Computed values

With CHGNet 0.3.0 (machine-learned potential), we obtain for TiWO4 (space group Cmmm) (-2.4% biaxial strain in the (001) plane) (remark: doubtful: it relaxed to a cell whose proportions differ from the given one's by over 8%) a V/N of 11.3 Å^3/atom. Calculations on Ta3Hf2MnSb2 (space group Pm, #6) with SevenNet-0 (machine-learned potential) yield a ΔEf of -0.07 eV/atom. Calculations on K2CdSiSe4 (space group I-4) with PET-OMAD-S (machine-learned potential) yield a V/N of 29.2 Å^3/atom. Calculations on TiWO5 (space group I4mm, #107) with SCAN (remark: doubtful) yield a hole effective mass mh* harmonically averaged over directions of 1.459 m₀. Calculations on tetragonal zirconium(IV) oxide with DFT (PBEsol) yield a total energy relative to the CaF₂-type structure of -21.98 meV atom⁻¹. Calculations on Sr2ZrRuO6 (space group C2/m, #12) with WC yield a DOS near EF (about ±0.2 eV) of 0.273 states/eV per atom, a spin polarisation near the Fermi level of -96.99 % and a highest spin moment of any atom of 1.345 μ_B. Calculations on Cs4BiTaBr12 (space group P-3m1, #164) with HSEsol yield a computed lowest direct band-gap energy E_dir of 1.892 eV. With DFT (PBEsol), we obtain for Y3AlN4 (space group R-3m, #166) (lattice fixed to that of Sc3AlN4) a nearest-neighbor distance averaged over all atoms of 2.164 Å and a ⟨dNN⟩ (Y site, 6-fold coordination) of 2.238 Å. Calculations on SnSiO4 (space group Cmmm, #65) (ε_[100] = +0.5%, uniaxial) with HSE06@PBE yield a computed lowest direct band-gap energy E_dir of 3.619 eV. Calculations on CaHf2W2S6 (space group P4/mmm, #123) (lattice fixed to that of BaHf2W2S6) with DFT (PBEsol) yield a nearest-neighbor distance averaged over all atoms of 2.520 Å and a ⟨dNN⟩ (Ca site, 12-fold coordination) of 3.325 Å. With DFT (PBEsol), we obtain for Zn4GeSiO8 (space group I-4, #82) (ε_[100] = +1.5%, uniaxial) an electron effective mass m* of 0.29 m₀. With DFT (PBE), we obtain for α-LiAlO2 (space group R-3m) (at 6 GPa) a static εr of 10.8. With DFT (PBE), we obtain for Ti5TaAl2C4 (space group P3m1, #156) (+2.4% equibiaxial strain in (0001)) a computed Eg of 0.00 eV. Calculations on NaBaFeO3 (space group Cmce, #64) with PBE+U yield a V/N of 17.8 Å^3/atom. Calculations on Er3AlN (space group Pm-3m, #221) with DFT (PBEsol) yield a ΔEf of -0.95 eV/atom. Calculations on BeAg2SiC2 (space group P-6m2, #187) with r²SCAN+rVV10 yield a computed Eg of 0.00 eV. Calculations on CdZn2S3 (space group P63mc, #186) with DFT (r2SCAN) yield a compression modulus of 70 GPa. Calculations on HfTlAlP2 (space group P-4m2) with PET-OMAD-S (machine-learned potential) yield a ΔEf of -0.23 eV/atom. Calculations on YAlO3 (space group R-3c) (+2.25% biaxial strain in the (0001) plane) with HSE06@PBE yield a computed lowest direct band-gap energy E_dir of 6.689 eV. Calculations on MgZnO2 (space group R-3m) (-1% biaxial strain in the (0001) plane) with rigid-ion Morse (force field) yield a V/N of 9.2 Å^3/atom. When WSe2 (P63/mmc) is measured, the highest zone-centre phonon is 310 cm⁻¹ (resonant Raman scattering). With DFT-LDA, we obtain for 2H-tungsten(IV) selenide (remark: without LO-TO splitting) a highest Γ-point phonon frequency of 306 cm^-1. Calculations on gallium monoarsenide (GaAs) (uniaxially strained by +4.5% along [110], zero transverse strain) with DFT (PBE) yield a lowest optical-branch frequency at the BZ center (negative for an imaginary mode) of 228.6 cm^-1. With HSE06@PBE, we obtain for CsAuSe (space group Cmcm) (+3.6% uniaxial strain along [100], other dimensions held) a computed lowest direct band-gap energy E_dir of 2.732 eV. In experiments on unstrained AlSb (F-43m), the volume is 28.86 Å³/atom (diffraction). Calculations on AlSb (space group F-43m) (+1.5% biaxial strain in the (001) plane) with DFT (r2SCAN) yield a V/N of 29.9 Å^3/atom. With DFT (r2SCAN), we obtain for B2 MgSc (space group Pm-3m) a V/N of 23.3 Å^3/atom. With vdW-DF, we obtain for CaAu5 (space group F-43m, #216) ((111) biaxial strain, ε∥ = -3%, ε⊥ = 0) a DOS near EF (about ±0.2 eV) of 0.323 states/eV per atom. With DFT (PBE), we obtain for TiMnFe4 (space group P-6m2) (remark: doubtful) a DOS near EF (about ±0.4 eV) of 1.056 states/eV per atom, a spin polarisation near the Fermi level of 12.50 % and a highest spin moment of any atom of 3.233 μ_B. Calculations on Ba2Fe3AgO6 (space group Fmmm, #69) with DFT (r2SCAN) yield a highest spin moment of any atom of 3.570 μ_B. With PBEsol+D3(BJ), we obtain for γ-phosphorus(V) nitride (space group Imm2, #44) (+1.2% equibiaxial strain in (001)) an electron effective mass m* of 0.79 m₀. With DFT (PBE), we obtain for PtFe2 (space group P-3m1, #164) (remark: doubtful) a nearest-neighbor distance averaged over all atoms of 2.528 Å. With DFT (r2SCAN), we obtain for LaLuAl2O6 (space group I-42m, #121) a computed Eg of 4.40 eV. Calculations on MgSnGe2Sb4 (space group Cm) (-1.5% uniaxial strain along [010]) with DFT (PBE) (remark: doubtful) yield a strain energy per atom of 1.872 meV atom⁻¹.